DFT results

Formula & Space group & Case & Method & Remark & Result & expt. \\
\hline
UN & Fm-3m & - & MS2 & - & magnetic moment 0.62 μB/atom & - \\
TlAsS2 & P21/c & - & r²SCAN, corrected for spin-orbit coupling & - & theoretical energy gap 1.83 eV & band gap 1.8 eV (lorandite) \\
KGaSnSe$_4$ & I222 & - & r²SCAN & - & cell parameter along the b axis 8.315 angstrom; unit cell dimension c 8.296 angstrom & - \\
skutterudite CoP$_3$ & - & - & optB88-vdW & - & theoretical energy gap 0.00 eV & optical gap 0.45 eV (at an unstated temperature) \\
SmAlO3 & Pnma & - & B3LYP & of the electrons alone, at long wavelengths & index of refraction 1.97; optical birefringence 0.0304 & - \\
LaPO$_4$ & P2$_1$/c & - & PBE0 & - & theoretical direct band gap 8.38 eV & band gap 8.7 eV \\
paratellurite (TeO$_2$) & - & on the r2SCAN structure & G₀W₀@r²SCAN & - & theoretical energy gap 4.58 eV & optical gap 3.69 eV (from a Tauc plot for an indirect gap, at room temperature, by diffuse reflectance, on a powder) \\
TiCl$_4$ & P2$_1$/c & - & r²SCAN+rVV10 & - & formation energy per atom -1.89 eV atom⁻¹ & - \\
NaV$_2$O$_4$ & C2/c & - & GGA-PBE & - & cell volume per atom 11.8 Å³ per atom & volume 11.58 Å³/atom (293 K, diffraction) \\
rock-salt TiN & Fm-3m & - & LAK & - & bulk modulus B$_0$ 288 GPa & bulk modulus 318 GPa (rock-salt) \\
tetragonal TlInSe$_2$ & I4/mcm & - & r²SCANh & - & formation energy per atom -0.71 eV atom⁻¹ & - \\
rutile NiF$_2$ & - & - & OFR2 & - & cell parameter a 4.628 angstrom; unit cell dimension c 3.058 angstrom & a = 4.651, c = 3.084 Å (tetragonal) \\
LaCoGe$_3$ & I4mm & - & PBE0 & - & cell parameter a 4.317 angstrom; unit cell dimension c 9.808 angstrom & a = 4.351, c = 9.872 Å (tetragonal BaNiSn3 type, 300 K, powder X-ray diffraction) \\
6H-B phase of Ba$_3$NiSb$_2$O$_9$ & - & - & HSE06 & in its own antiferromagnetic order & magnetic moment 0.00 μB/atom & - \\
NiSO$_4$·H$_2$O & C2/c & - & r²SCAN+U & - & cell volume per atom 9.6 Å³ per atom & volume 9.53 Å³/atom (diffraction) \\
CsBiGeS$_4$ & P2$_1$/c & on the r2SCAN+rVV10 structure & CAM-B3LYP & - & theoretical direct band gap 5.36 eV & - \\
Cr$_2$O$_3$ & R-3c & on the r2SCAN+U structure & GGA-PBEsol & on the structure from r²SCAN+U, of the electrons alone, at long wavelengths & index of refraction 3.26; optical birefringence 0.0919 & refractive index 2.5 (eskolaite, approximate value) \\
Li$_2$CdGeS$_4$ & Pmn2$_1$ & on the r2SCAN structure & r²SCAN0 & - & theoretical energy gap 4.41 eV & band gap 3.05 eV (powder, diffuse reflectance) \\
HfAu$_3$ & Pmmn & - & SCAN & - & formation energy per atom -0.62 eV atom⁻¹ & - \\
calcite-type VBO$_3$ & R-3c & - & r²SCAN+rVV10 & - & spin contribution to the V magnetic moment 1.59 μB & - \\
monoclinic ZrO$_2$ & P2$_1$/c & - & vdW-DF2 & - & elastic tensor component C$_{33}$ 254 GPa; elastic tensor component C$_{44}$ 66.7 GPa; elastic tensor component C$_{66}$ 105 GPa & - \\
DyVO$_4$ & I4$_1$/amd & - & vdW-DF-cx & - & formation energy per atom -3.15 eV atom⁻¹ & - \\
CuSe$_3$Br & Pmna & - & AM05 & - & rigidity modulus μ of the isotropic aggregate 8.17 GPa; isotropic Young's modulus 21.1 GPa; isotropic transverse contraction ratio 0.292; elastic tensor component C$_{11}$ 68.9 GPa; elastic tensor component C$_{12}$ 8.9 GPa; elastic tensor component C$_{13}$ 15.6 GPa & - \\
Th7Rh3 & P63mc & - & PBE0 & - & cell volume per atom 27.2 Å³ per atom & volume 27.40 Å³/atom (diffraction) \\